Computed values

Pb2SSe [P4/mmm]; GGA-PBEsol; volume: 28.2 Å³ per atom
perovskite KZnF3, under uniaxial strain of -2% in the [001] direction; PET-OMat-S (machine-learned potential); volume: 14.0 Å³ per atom; vs experimental value: unstrained KZnF3 (Pm-3m): volume = 13.29 Å³/atom (diffraction)
rhombohedral GeTe; GGA-PBE; volume: 28.4 Å³ per atom; vs experimental value: GeTe (Fm-3m): volume = 27.16 Å³/atom (diffraction)
Ge5SiN8 [I-4], biaxial ε∥ = +2%, (001) plane; r²SCAN; volume: 11.2 Å³ per atom
CsPbFBr2 [P4/mmm], under uniaxial strain of -0.75% in the [110] direction; rev-vdW-DF2; volume: 35.8 Å³ per atom
NiAu [C2/m], biaxial ε∥ = -3%, (100) plane; GGA-PBE; volume: 13.9 Å³ per atom
CsICl2 [R-3m]; r²SCAN; volume: 36.1 Å³ per atom; vs experimental value: volume = 35.27 Å³/atom (diffraction)
high-temperature clinoenstatite (MgSiO3) [C2/c], biaxial ε∥ = -3%, (001) plane; GGA-PBE; volume: 10.7 Å³ per atom; vs experimental value: unstrained MgSiO3 (Pbca): volume = 10.42 Å³/atom (diffraction)
ScGa2Al3N6 [Cm]; GGA-PBE; volume: 11.6 Å³ per atom
Hf2CN [C2]; SCAN; volume: 11.8 Å³ per atom
RhCoAl2 [P4/mmm]; MACE-MPA-0 (machine-learned potential); volume: 12.6 Å³ per atom
In2Ga3As5 [Imm2]; r²SCAN; volume: 24.9 Å³ per atom
Zr3S4 [Cmmm], +1.5% biaxial strain in the (100) plane; GFN1-xTB (tight binding); volume: 22.0 Å³ per atom
zinc-blende ZnS [F-43m], -0.8% uniaxial strain along [110]; r²SCAN; volume: 19.3 Å³ per atom; vs experimental value: unstrained ZnS (F-43m): volume = 19.84 Å³/atom (diffraction)
BiSb3Se4Te2 [Pm], biaxial ε∥ = +1.6%, (001) plane; PBE+D3; volume: 29.8 Å³ per atom
InAlN2 [Pmc2_1], biaxial ε∥ = +0.8%, (001) plane; GGA-PBE; volume: 13.2 Å³ per atom
La4O4SSe [P2/m], +3.6% biaxial strain in the (001) plane; SevenNet-0 (machine-learned potential); volume: 21.2 Å³ per atom
ZnSnO3 [C2/m], +2.4% uniaxial strain along [010]; MACE-MPA-0+D3(BJ) (machine-learned potential); volume: 12.6 Å³ per atom
β-Co; EAM (force field); volume: 11.2 Å³ per atom; vs experimental value: volume = 11.13 Å³/atom (diffraction)
TiWCo4 [F-43m]; PET-OMat-S (machine-learned potential); volume: 12.1 Å³ per atom
hcp Cu [P63/mmc], -0.8% biaxial strain in the (0001) plane; MEAM (force field); volume: 11.7 Å³ per atom; vs experimental value: unstrained Cu (Fm-3m): volume = 11.81 Å³/atom (diffraction)
Pb5STe4 [I4/mmm], at 2 GPa; GFN1-xTB (tight binding); volume: 28.1 Å³ per atom
Cd4AlVO8 [P2/m]; GGA-PBE; volume: 12.0 Å³ per atom
In3AlP4 [Pmmm]; PET-MAD-S 1.6 (machine-learned potential); volume: 20.4 Å³ per atom
MgGeN2 [R3m], biaxial ε∥ = -0.75%, (0001) plane; r²SCAN; volume: 11.8 Å³ per atom
Cd2SeTe [R3m]; MACE-MPA-0 (machine-learned potential); volume: 33.4 Å³ per atom
In3P2As [P3m1], +1% biaxial strain in the (0001) plane; SevenNet-0 (machine-learned potential); volume: 27.6 Å³ per atom
Ag3Cu3Sn2 [Amm2]; GGA-PBEsol; volume: 16.2 Å³ per atom
zinc blende ZnO, biaxial ε∥ = -1%, (111) plane; PET-MAD-S 1.6 (machine-learned potential); volume: 11.7 Å³ per atom; vs experimental value: unstrained ZnO (P63mc): volume = 11.80 Å³/atom (diffraction)
WO3 [P-421m], -1.5% biaxial strain in the (001) plane; PET-OMAD-S (machine-learned potential); volume: 13.8 Å³ per atom; vs experimental value: unstrained WO3 (P21/c): volume = 13.22 Å³/atom (diffraction)
Ag2Cu3InSn2 [Pm], -1% uniaxial strain along [010]; GGA-PBE; volume: 18.7 Å³ per atom
rhombohedral BiAlO3; GGA-PBEsol; volume: 11.1 Å³ per atom